CdK2S4Sn in I-42m, +0.5% isotropic strain within the (110) plane by r2SCAN+rVV10 → calculated band gap 2.67 eV [measured: unstrained CdK2S4Sn (monoclinic): band gap 2.2 eV]
ordered In0.5Ga0.5N in P-4m2, under 15 GPa by PBEsol → mean atomic volume 12.3 Å3/atom
AsRuTa in F-43m, +1.5% isotropic strain within the (111) plane by r2SCAN → unit cell dimension a 5.973 Å, volumetric mass density 11.13 g/cc, average distance from each atom to its closest neighbor 2.557 Å, shortest center-to-vertex distance in the Ta coordination polyhedron 2.553 Å, maximum distance from Ta to its first-shell neighbors 2.597 Å, (111) out-of-plane strain -1.353 %
FeIr2Rh in I-4m2 by PET-OMat-S (machine-learned potential) (remark: without LO-TO splitting) → highest-frequency Γ mode without LO–TO splitting 218 cm⁻¹
KLiWO4 in I-4 by rSCAN (remark: doubtful: it includes the strain energy of another functional's geometry) → E_f -2.40 eV atom⁻¹
AlCuO2 in I-42d by r2SCAN (remark: without LO-TO splitting) → highest-frequency Γ mode without LO–TO splitting 800 cm⁻¹ [measured: AlCuO2 (delafossite, R-3m): highest zone-centre phonon 767 cm⁻¹ (powder, Raman spectroscopy)]
GaPTe2 in R-3m by PET-OMat-S (machine-learned potential) → mean atomic volume 24.7 Å3/atom
LiMgN in F-43m by GW (G0W0@PBE) → calculated band gap 3.59 eV [measured: LiMgN (alloy, Fm-3m): band gap 3.3 eV]